Computed values

Compound & Symmetry & Case & Method & Remark & Result & measured \\
\hline
MgP$_{4}$ & P2$_{1}$/c, #14 & - & HSE06 & - & calculated energy band gap 1.22 eV & - \\
NbW2Ir3 & P4/mmm & - & vdW-DF3-opt2 & - & average volume per atom 15.2 Å^3/atom & - \\
Mg3ZnO4 & Cmmm & -2% biaxial strain in the (001) plane & r2SCAN & - & direction-averaged lattice contribution to the thermal conductivity at 300 K 26.07 W m-1 K-1; directionally averaged lattice thermal conductivity at 300 K without isotope scattering 27.42 W m-1 K-1 & - \\
AuTi$_{2}$Hf & P4/mmm, #123 & - & HSE06 & - & calculated energy band gap 0.00 eV & - \\
Cu2CdSiS4 & Pmn21 & -0.75% uniaxial strain along [010] & r2SCAN & - & average volume per atom 19.1 Å^3/atom & unstrained Cu2CdSiS4 (Pmn21): volume = 19.24 Å³/atom (diffraction) \\
ZnS & P3m1, #156 & +1% (11$\bar{2}$0) biaxial strain & HSE06 & - & calculated minimum direct energy gap 3.314 eV & unstrained ZnS (cubic, F-43m): band gap = 3.68 eV (298 K) \\
Sn$_{4}$SiGe$_{3}$Se$_{12}$ & P1, #1 & - & rVV10 & - & average volume per atom 28.4 Å^3/atom & - \\
SiC & Amm2, #38 & - & rev-vdW-DF2 & - & density of states within about 0.2 eV of the Fermi energy 0.367 states/eV per atom & - \\
VTiS$_{4}$ & P2/m, #10 & - & PBEsol+DMFT & - & maximum long-time d-shell magnetic moment in the paramagnetic phase 0.655 μ_B; highest instantaneous on-site magnetic moment of the d electrons 1.857 μ_B; quasiparticle mass renormalization 1.493 & - \\
CaSb2 & P21/m & - & PBEsol & - & lattice parameter a 4.592 Å; unit-cell parameter b 4.284 Å; lattice parameter c 8.568 Å; theoretical density 5.803 g/cc; avg. NN distance r$_{NN}$ 3.105 Å; average bond length from Ca to its 10 closest atoms 3.314 Å & a = 4.74, b = 4.18, c = 9.071 Å (monoclinic, 300 K, powder XRD, on the paper's own axes) \\
ordered ZnS$_{0.25}$Te$_{0.75}$ & Pmm2, #25 & - & PBEsol & - & calculated energy band gap 0.90 eV & - \\
YScO3 & P63/mmc & - & SCAN+rVV10 & - & ΔE$_{f}$ -3.96 eV/atom & - \\
Al$_{2}$AsPSe$_{6}$Te$_{2}$ & P1, #1 & - & PBEsol & doubtful & mean high-frequency relative permittivity 11.65; zero-frequency electronic refractive index (directional average) 3.413 & - \\
Zn$_{2}$PtTa & P4mm, #99 & - & HSE12 & - & average volume per atom 15.2 Å^3/atom & - \\
Al$_{2}$InCo$_{3}$ & P4/mmm, #123 & - & r2SCAN & - & ΔE$_{f}$ -0.25 eV/atom & - \\
Mg4RhAu & P4/mmm & on the lattice of Mg4RhCu & HSE06 & - & calculated energy band gap 0.00 eV & - \\